Simulation summary

DFT-PBEsol predicts that InBN$_{2}$ (No. 115) (pressurized to 3 GPa) (remark: doubtful) has a static relative permittivity of 17.3.
When unstrained ScAlO3 (Pnma) is measured, the volume is 9.30 Å³/atom (283 K, diffraction). DFT-PBEsol predicts that scandium aluminate (ScAlO$_{3}$) (No. 11) (-1.5% equibiaxial strain in (100)) has a volume of 11.6 Å³ per atom.
DFT-r2SCAN predicts that Al$_{2}$CuLiO$_{4}$ (No. 166) (1:1 superlattice) has a formation enthalpy of -2.56 eV atom⁻¹.
PET-OMat-S (machine-learned potential) predicts that Ga$_{2}$InMn$_{2}$ (No. 65) (remark: not the ground state) has a minimum optical phonon frequency ω$_{min}$ at the Γ point (imaginary modes negative) of 45.68 1/cm.
PET-OMat-S (machine-learned potential) gives Ni$_{2}$CdCa$_{2}$ (No. 71) (remark: without LO-TO splitting) an ω$_{max}$(Γ) of 209 1/cm.
r2SCAN+rVV10 predicts that MnLaAsO$_{6}$ (No. 149) has a reciprocal of the direction-averaged inverse hole effective mass of 2.321 m_0 and a max. atomic spin moment m$_{s}$ of 2.609 Bohr magnetons.
DFT (LDA) predicts that CuNiCaSi$_{2}$ (No. 119) has a formation enthalpy of -0.59 eV atom⁻¹.
DFT-PBEsol gives Rb3Cd2Cl7 (I4/mmm) a modulus of rigidity (Hill average) of 10.34 GPa, an E$_{VRH}$ of 27.32 GPa, an elastic stiffness constant C$_{11}$ of 49.82 GPa, an elastic stiffness constant C$_{12}$ of 12.23 GPa and an elastic stiffness constant C$_{13}$ of 15.19 GPa.